Q: What does r2SCAN give for IrCu (space group P4/mmm, No. 123) (remark: doubtful: it includes the strain energy of another functional's geometry)?
A: The ΔE_f is 0.27 eV per atom.

Task: estimate the MACE-MPA-0 (machine-learned potential) result for TiIrAl (space group I4mm, No. 107).
Answer: ΔE_f -0.75 eV per atom

In the lab, La2O2S (P-3m1) shows a formation enthalpy of -1724 kJ/mol (powder, average of compiled experimental values).
Q: What does PBEsol give for hexagonal La₂O₂S?
A: The ΔE_f is -3.25 eV per atom.

Task: estimate the r2SCAN result for ReGa₂ (space group P6₃/mmc, No. 194).
Answer: ΔE_f 0.31 eV per atom

Q: What does PET-OMAD-S (machine-learned potential) give for SrCaMg₄Sb₄ (space group C2/m, No. 12)?
A: The ΔE_f is -0.75 eV per atom.

Task: estimate the BLYP result for NiAgAl (space group I4mm, No. 107).
Answer: ΔE_f -0.23 eV per atom

Q: What does LDA give for NaSrSb (space group P6̄2m, No. 189) (remark: doubtful: it includes the strain energy of another functional's geometry)?
A: The ΔE_f is -0.89 eV per atom.

Task: estimate the MACE-MPA-0 (machine-learned potential) result for TiRhAl₂ (space group P4/mmm, No. 123).
Answer: ΔE_f -0.65 eV per atom

Q: What does LDA give for LiAsF6 (space group R-3)?
A: The ΔE_f is -2.71 eV per atom.

Measurements on PbS (Fm-3m) find a formation enthalpy of -98.3 kJ/mol (cubic, 298 K).
Q: What does LDA give for galena (PbS) (space group Fm-3m) (started as Pmmn)?
A: The ΔE_f is -0.64 eV per atom.

Task: estimate the PET-MAD-S 1.6 (machine-learned potential) result for Ag₂CuIn (space group I4̄m2, No. 119).
Answer: ΔE_f 0.04 eV per atom

Q: What does PBE give for HfSiC2 (space group P-4m2)?
A: The ΔE_f is -0.05 eV per atom.